Simulation summary

Calculations on the (110) surface of Nb2MoCo (Fm-3m) (8.8 Å film) with rev-vdW-DF2 yield a magnetic moment per atom of 0.14 μ_B/atom.

Calculations on GaCo3Fe2 (P2/m, monoclinic) with DFT-r2SCAN yield a magnetic moment per atom of 1.67 μ_B/atom.

Calculations on a (010) film of Co5Pt6Cu (about 11 Å thick ({110} on the underlying tetragonal axes)) with HISS (remark: doubtful: the cells may be in different spin or electronic states, so their differences needn't come from the stated change) yield a magnetic moment per atom of 1.12 μ_B/atom.

Calculations on the (10-10) surface plane of CmCl3 (P63/m, hexagonal) (19.1 Å thick film) with DFT-HSE06 yield a magnetic moment per atom of 1.75 μ_B/atom.

With DFT-HSE06, we obtain for a (001) film of PtCo2 (approximately 11 Å thick) a magnetic moment per atom of 1.51 μ_B/atom.

With DFT-HSE06, we obtain for CoCu2Ba2O2S2 (I4/mmm, tetragonal) a magnetic moment per atom of 0.33 μ_B/atom.

With rVV10, we obtain for a sheet of Ca2MnI6 (P-31m) (1 layer) a magnetic moment per atom of 0.56 μ_B/atom.

With HISS, we obtain for FeNi2 (Cmcm) a magnetic moment per atom of 1.58 μ_B/atom. Experimentally, FeNi2 (alloy, Fm-3m) has a saturation moment per atom of 1.444 μB (2 K, SQUID).